| crystal | space group | case | experiment | method | remark | result |
|---|---|---|---|---|---|---|
| R8 Si | - | - | Si (Fd-3m): shear modulus 66.5 GPa, Young's modulus 165 GPa (single crystal, whisker), Poisson's ratio 0.23 (substrate), longitudinal speed of sound 9050 m/s (average value), transverse speed of sound 5.35 km/s (298 K, isotropic average from elastic moduli); Si (amorphous): Knoop hardness 1183 kgf/mm² | DFT-PBE | doubtful | Hill-averaged shear modulus GH 60.87 GPa; Young's modulus (Voigt–Reuss–Hill average) 145.7 GPa; isotropic Poisson ratio (VRH) 0.197; empirical-model Hv 9.191 GPa; aggregate compressional wave velocity VP 7.936 km/s; speed of sound (shear waves, polycrystal) 4.876 km/s |
| ScYSi₂O₇ | C2 | - | - | DFT-PBEsol | - | mean atomic volume 12.1 A^3/atom |
| SnMoS3Se | P3m1 | - | - | rVV10 | - | mean atomic volume 22.0 A^3/atom |
| YOs₄Sb₁₂ | Im3̄ | - | - | DFT-PBE | - | density 9.187 g/cm3; avg. NN distance rNN 2.698 Å; a 9.418 Å; average of the 12 shortest interatomic distances from the Y site 3.502 Å |
| CsLiTa₂O₆ | Pmm2 | - | - | MACE-MPA-0 (machine-learned potential) | doubtful: it relaxed to a cell whose proportions differ from the given one's by over 8%; without LO-TO splitting | top zone-centre optical mode 874 cm⁻¹ |
| YLuAl2O6 | I-42m | - | - | HSE06@PBE | - | calculated minimum direct energy gap 5.674 eV |
| Sr₂ZrSnO₆ | Fm3̄m | - | - | DFT-PBEsol | - | mean atomic volume 13.7 A^3/atom |
| Pb4C3Ge | Amm2 | -1% uniaxial strain along [001] | - | DFT-PBEsol | - | a 3.850 Å; cell parameter along the b axis 7.983 Å; unit-cell edge length c 11.19 Å; density 9.056 g/cm3; avg. NN distance rNN 2.352 Å; shortest center-to-vertex distance in the Ge coordination polyhedron 2.594 Å |
| HfTaN₂ | P6̄m2 | at 8 GPa | - | DFT-PBEsol | - | mean atomic volume 10.6 A^3/atom |
| PbCdSe₂ | P3m1 | - | - | DFT-PBEsol | without LO-TO splitting | top zone-centre optical mode 186 cm⁻¹ |
| SnGeBi₄Te₈ | - | nanosheet, +2% uniaxial strain in its plane, at right angles to a shortest lattice vector, other dimensions held | - | DFT (LDA) | doubtful: the gap is so narrow that the bands may be crossed or inverted | calculated band gap 0.13 eV |
| La₂Y₂Si₃ | P6̄m2 | at 1.5 GPa | - | PET-OMat-S (machine-learned potential) | - | mean atomic volume 30.7 A^3/atom |
| In₃GaAl₂N₆ | Cm | -1.2% biaxial strain in the (001) plane | - | rev-vdW-DF2 | - | calculated minimum direct energy gap 0.919 eV |
| LiCaBi | F4̄3m | - | - | DFT-PBEsol | - | mean atomic volume 30.6 A^3/atom |
| TiO₂(B) | - | +1.5% uniaxial strain along [010] | TiO2 (TiO2 (B), C2/m): band gap 3.0 eV (n-type) | vdW-DF-cx | - | calculated band gap 2.73 eV |
| Ti₅MoN₆ | C2/m | -2.4% uniaxial strain along [001] | - | GFN1-xTB (tight binding) | - | mean atomic volume 9.0 A^3/atom |
| CdCu₅ | P6/mmm | - | - | DFT-PBE | - | E_f 0.07 eV atom⁻¹ |
| Nb2S3Se | P3m1 | - | - | PBE+D3(BJ) | - | density 5.138 g/cm3; avg. NN distance rNN 2.488 Å; a 3.335 Å; unit-cell edge length c 24.22 Å; average of the 6 shortest interatomic distances from the Nb site 2.500 Å |
| LiPdVF₆ | P3̄1c | - | - | PBE+U | - | E_f -2.62 eV atom⁻¹ |
| InGaAlP₃ | Imm2 | - | - | DFT-PBEsol | - | a 3.946 Å; cell parameter along the b axis 3.954 Å; unit-cell edge length c 16.82 Å; density 3.852 g/cm3; avg. NN distance rNN 2.397 Å; shortest center-to-vertex distance in the Ga coordination polyhedron 2.372 Å |
| InGaPAs | P-4m2 | -3.6% biaxial strain in the (110) plane | - | GW (G0W0@PBE) | - | calculated band gap 0.85 eV |
| Ga3NPAs | P3m1 | - | - | DFT-PBE | - | near-Fermi-level density of states (DOS, window half-width ≈ 0.2 eV) 0.084 states/eV per atom |
| orthorhombic SrSnO3 | Pnma | - | optical gap 3.88 eV (298 K, direct allowed, undoped sample, UV-visible absorption) | PBE+D3(BJ) | - | calculated band gap 1.69 eV |
| BaSrZr₂O₆ | P4/mmm | +2% biaxial strain in the (001) plane | - | DFT-PBEsol | - | calculated band gap 3.06 eV |